Simulation summary

When InGa2 (R-3m) is calculated with GGA-PBEsol, the volume is 22.5 Å³ per atom.
When Eu3Mg2Cu2P4 (P-3m1) is calculated with r²SCAN, the volume is 20.6 Å³ per atom.
We ran GGA-PBEsol on Co2InY2 (Immm, no. 71) and found that its volume is 19.1 Å³ per atom.
When NbNi (P4/mmm, no. 123) is calculated with PET-OMat-S (machine-learned potential), the volume is 14.4 Å³ per atom.
When CuSr (R-3m, no. 166) is calculated with optB88-vdW, the volume is 31.2 Å³ per atom.
We ran GFN1-xTB (tight binding) on Ga4BP5 (I-4) and found that its volume is 20.1 Å³ per atom.
When bromine pentafluoride (BrF5) (Cmc2_1, no. 36) is calculated with HSE06+D3(BJ), the volume is 16.0 Å³ per atom.
When HfTi5Fe4Ni2 (I4/mmm) is calculated with PET-OMat-S (machine-learned potential), the volume is 13.6 Å³ per atom.
We ran r²SCAN on CaLa2OPt (P4/mmm, no. 123) and found that its volume is 22.9 Å³ per atom.
We ran N12 on Pb5SnTe6 (C2/m, no. 12) (+1.5% biaxial strain in the (100) plane) and found that its volume is 34.2 Å³ per atom.
We ran r2SCAN+D4 on AlBiO3 (C2/m, no. 12) and found that its volume is 12.0 Å³ per atom.
We ran DFT-LDA on IrRhSi2Zn4 (P-6m2, no. 187) and found that its volume is 14.0 Å³ per atom.
We ran PET-OMat-S (machine-learned potential) on Pd2ScTi (P4/mmm, no. 123) and found that its volume is 17.2 Å³ per atom.
When Cl5IRb6 (P-62m, no. 189) is calculated with GGA-PBEsol, the volume is 37.1 Å³ per atom.
When Ni6GeAs (P4/mmm) is calculated with N12, the volume is 10.9 Å³ per atom.
We ran r²SCAN on In2O2SnTi5 (I4/mmm, no. 139) and found that its volume is 16.0 Å³ per atom.
When Al8NiTi2 (P4/mmm, no. 123) is calculated with r²SCAN, the volume is 15.3 Å³ per atom.
We ran DFT-LDA on LaYSbSe (P2/m) and found that its volume is 27.7 Å³ per atom.
We ran MACE-MPA-0 (machine-learned potential) on V2MoRe (F-43m) and found that its volume is 14.5 Å³ per atom.
We ran GGA-PBEsol on LiCuAl2O4 (R-3m) (2 + 2 superlattice) and found that its volume is 9.9 Å³ per atom.
When AlCrH6 (R-3, no. 148) is calculated with HSE, the volume is 8.5 Å³ per atom.
When LiO2Y (R-3m, no. 166) is calculated with DFT-LDA, the volume is 14.4 Å³ per atom. As measured, LiO2Y (P21/c) has a volume of 12.87 Å³/atom (diffraction).
When HOSeY (P2_1/m, no. 11) (-3% biaxial strain in the (001) plane) is calculated with MACE-MPA-0+D3(BJ) (machine-learned potential), the volume is 16.0 Å³ per atom.
We ran HSE on Si2GeSn (Cm) and found that its volume is 25.0 Å³ per atom.